Calculated properties

AgGa(SeO<sub>4</sub>)<sub>2</sub> (space group C2/m) by r2SCAN => V/N 13 Å³/atom
SrSnN<sub>2</sub> (space group I-42d) by r2SCAN => electron effective mass m<sub>n</sub>* (density of states) 0.26 mₑ, effective density of states at the conduction band edge at 300 K 3.3e+18 cm^-3, energy separation between the two lowest conduction bands 2.58 eV, effective mass of holes 1.0 mₑ, m*<sub>DOS</sub>,h 1.5 mₑ, valence-band effective DOS at 300 K 4.4e+19 cm^-3
Zr<sub>2</sub>Ni<sub>9</sub>Sn (space group P4/mmm) by r2SCAN => L* value 83, CIE 1976 a* coordinate 3, color parameter b* 6, metric chroma C*<sub>ab</sub> 7
CoSeO4·H2O (space group C2/c) by r2SCAN+U => electron effective mass m<sub>n</sub>* (density of states) 0.53 mₑ, effective density of states at the conduction band edge at 300 K 9.8e+18 cm^-3, energy of the next same-spin conduction band above the lowest conduction band 0.22 eV, effective mass of holes 15 mₑ, m*<sub>DOS</sub>,h 13 mₑ, valence-band effective DOS at 300 K 1.2e+21 cm^-3
C<sub>32</sub>H<sub>30</sub>O<sub>8</sub>S<sub>2</sub> (space group P-1) by r2SCAN+rVV10 => V/N 9 Å³/atom; vs experiment: volume 9.78 Å³/atom (100 K, diffraction)
MgNi<sub>6</sub>Zn<sub>6</sub> (space group Immm) by r2SCAN => Fermi-level DOS projected onto Ni 3d orbitals (per eV per Ni atom) 0.67, Fermi-level DOS projected onto Zn 3d orbitals (per eV per Zn atom) 0.012
ScTi<sub>2</sub>SnN (space group P4/mmm) by r2SCAN => DOS at the Fermi level (SOC included) 0.77 per eV per atom
Cs<sub>3</sub>PbBi<sub>2</sub> (space group Ibam) by r2SCAN+rVV10 => L* value 67, CIE 1976 a* coordinate -1, color parameter b* -2, metric chroma C*<sub>ab</sub> 2
Cs4As3 (space group Cmcm) by r2SCAN+rVV10 => ΔE<sub>f</sub> -0.6 eV atom⁻¹
Au6ZnAl2 (space group Fmmm) by r2SCAN => L* value 89, CIE 1976 a* coordinate 2, color parameter b* 6, metric chroma C*<sub>ab</sub> 6
Tl<sub>3</sub>Y(BO<sub>3</sub>)<sub>2</sub> (space group P-3m1) by r2SCAN => ΔE<sub>f</sub> -2.2 eV atom⁻¹
(CH<sub>3</sub>NH<sub>3</sub>)<sub>2</sub>AgInBr<sub>6</sub> (space group P-3) by r2SCAN + SOC => spin splitting of the valence band 0.00 meV, linear spin-splitting coefficient for holes 0.00 eV Å, conduction-electron spin splitting 0.00 meV, conduction-band spin-splitting coefficient α 0.00 eV Å